Simulation summary

Q: What does PBEsol give for Cr3Fe3Ge2 in P-6m2, hexagonal?
A: The magnetic moment per atom is 0.71 μB/atom.

Q: What does WC give for CoCu in P3m1, trigonal (fixed CoAl cell)?
A: The magnetic moment per atom is 0.85 μB/atom.

Q: What does PBE give for Mg2CrNi5B2 in P4/mbm, tetragonal?
A: The magnetic moment per atom is 0.39 μB/atom.

Q: What does r²SCAN give for EuTe in Fm-3m?
A: The magnetic moment per atom is 3.50 μB/atom.

Task: estimate the r2SCAN+rVV10 result for V2S3Te in P3m1, trigonal (fixed Mo2S3Te cell).
Answer: magnetic moment per atom 0.31 μB/atom

Task: estimate the PBEsol result for Cr2Se3 in R-3 (+2.25% uniaxial strain along [0001], other dimensions held).
Answer: magnetic moment per atom 0.00 μB/atom

Task: estimate the r²SCAN result for MgFeTe2 in P-4m2, tetragonal (remark: not the ground state).
Answer: magnetic moment per atom 1.00 μB/atom

Task: estimate the LAK result for Fe2CoNi in P4/mmm (-0.5% uniaxial strain along [001]).
Answer: magnetic moment per atom 2.11 μB/atom

Q: What does PBEsol+U give for a 2D sheet of CuF2 (copper(II) fluoride) (under an in-plane biaxial strain of +2.4%)?
A: The magnetic moment per atom is 0.33 μB/atom.

Q: What does PBEsol give for NbMnSi in P-62m, hexagonal?
A: The magnetic moment per atom is 0.21 μB/atom.

Q: What does PBE+U give for CuMnO2F2 in P21/c, monoclinic?
A: The magnetic moment per atom is 0.67 μB/atom.

Q: What does PBEsol give for GdFeInO4 in I4mm?
A: The magnetic moment per atom is 1.43 μB/atom.

Task: estimate the PBE+U result for Cr2Sb2Ga2O9 in Pbam, orthorhombic.
Answer: magnetic moment per atom 0.00 μB/atom

Q: What does PBEsol give for stannite-type copper manganese tin sulfide?
A: The magnetic moment per atom is 0.60 μB/atom.
As measured, it has a saturation moment per atom of 0.5875 μB (in a saturating field, 1.4 K, vibrating-sample magnetometry).

Q: What does PBE give for hexagonal manganese antimonide ((0001) in-plane biaxial strain of +2%)?
A: The magnetic moment per atom is 1.64 μB/atom.
In the lab, unstrained MnSb (NiAs type, P63/mmc) shows a saturation moment per atom of 1.75 μB (extrapolated to 0 K).

Task: estimate the PBEsol result for ZrVSe4 in Pc (-3.6% biaxial strain in the (001) plane).
Answer: magnetic moment per atom 0.18 μB/atom

Task: estimate the r²SCAN result for CdMn3Se4 in P3m1, trigonal ((0001) in-plane biaxial strain of +2.4%).
Answer: magnetic moment per atom 1.88 μB/atom

Q: What does LDA give for ErP2 in P6/mmm, hexagonal?
A: The magnetic moment per atom is 0.76 μB/atom.

Q: What does PBE give for GdGaO3 (gadolinium orthogallate) in R3c, rhombohedral?
A: The magnetic moment per atom is 1.40 μB/atom.

Task: estimate the LDA result for NbReSe2Te2 in P3m1, trigonal.
Answer: magnetic moment per atom 0.00 μB/atom

Q: What does PBE give for Heusler TiCo2Sn in Fm-3m (at 4.5 GPa)?
A: The magnetic moment per atom is 0.50 μB/atom.
When TiCo2Sn (L2_1 full Heusler, Fm-3m) at ambient pressure is measured, the saturation moment per atom is 0.4875 μB.

Task: estimate the PBE+U result for Mn2Co2OF6 in Fd-3m, cubic.
Answer: magnetic moment per atom 1.46 μB/atom

Task: estimate the PBE result for CaMnTe2 in C2/m, monoclinic.
Answer: magnetic moment per atom 0.00 μB/atom

Task: estimate the PBEsol result for ErYInCd in F-43m, cubic.
Answer: magnetic moment per atom 0.62 μB/atom

Task: estimate the r²SCAN result for K2CuFeH6 in P4/mmm, tetragonal.
Answer: magnetic moment per atom 0.25 μB/atom

Task: estimate the r²SCAN result for AgFeF4 in P21/c, monoclinic.
Answer: magnetic moment per atom 0.00 μB/atom

Task: estimate the LDA+U result for MnZnOS in P3m1, trigonal (uniaxial strain ∥ [0001]: -2.25%).
Answer: magnetic moment per atom 1.25 μB/atom

Task: estimate the PBE result for FePdB2 in Amm2, orthorhombic.
Answer: magnetic moment per atom 0.37 μB/atom

Task: estimate the PBE+D3(BJ) result for MoVS2Se2 in P-6m2, hexagonal ((0001) in-plane biaxial strain of +2.4%).
Answer: magnetic moment per atom 0.15 μB/atom

Task: estimate the PBE result for MnS in P63/mmc (at 3 GPa).
Answer: magnetic moment per atom 0.00 μB/atom

Task: estimate the WC result for Co3Pd in P-6m2.
Answer: magnetic moment per atom 1.34 μB/atom

Q: What does rev-vdW-DF2 give for MoO2 (molybdenum dioxide) in Fm-3m, cubic?
A: The magnetic moment per atom is 0.67 μB/atom.